Benchmark for Cs2SrP2O7 (C2/c)

Volume. Calculations give 17 Å³/atom with r2SCAN+rVV10 and 17.38 Å³/atom with r²SCAN. Experiment gives 17.33 Å³/atom (diffraction).